{"compound": "MoPt", "space_group": "P21/m", "method": "MS-PBEl", "remark": "doubtful", "⟨vF⟩ [10⁵ m/s]": 4.237}
{"compound": "SrCa2Te3", "space_group": "P-3m1", "method": "PET-OMat-S+D3(BJ) (machine-learned potential)", "modulus of rigidity (Hill average) [GPa]": 24.29, "VRH-averaged elastic modulus E [GPa]": 60.57, "C11 [GPa]": 70.88, "C12 [GPa]": 21.07, "C13 [GPa]": 28.39, "C33 [GPa]": 61.52}
{"compound": "CdHgZnS3", "space_group": "Imm2, #44", "method": "PET-OMAD-S (machine-learned potential)", "remark": "without LO-TO splitting", "highest-frequency Γ mode without LO–TO splitting [cm-1]": 295}
{"compound": "TaV2 Laves phase", "space_group": "Fd-3m, #227", "method": "GGA-PBEsol", "volume per atom [Å³ per atom]": 14.6, "lab value": "volume 15.29 Å³/atom (diffraction)"}
{"compound": "Ta3Au", "space_group": "Cmmm, #65", "method": "HSEsol", "volume per atom [Å³ per atom]": 17.3, "lab value": "Ta3Au (Pm-3n): volume 17.78 Å³/atom (diffraction)"}
{"compound": "Ge7C", "space_group": "Amm2", "system": "-0.8% biaxial strain in the (001) plane", "method": "r²SCAN", "a-axis lattice constant [Å]": 3.803, "b lattice parameter [Å]": 7.605, "cell length c [Å]": 10.94, "crystallographic density Dx [g/cm3]": 5.464, "mean NN distance [Å]": 2.233, "shortest C nearest-neighbour distance [Å]": 2.078}
{"compound": "In2SbPS6", "space_group": "Pmn21", "method": "GGA-PBEsol", "crystallographic density Dx [g/cm3]": 4.175, "mean NN distance [Å]": 2.432, "a-axis lattice constant [Å]": 3.733, "b lattice parameter [Å]": 8.974, "cell length c [Å]": 13.65, "avg. NN distance at the P site (6 neighbors) [Å]": 2.672}
{"compound": "YLuNb2O8", "space_group": "Cm", "method": "GGA-PBEsol", "volume per atom [Å³ per atom]": 14.9}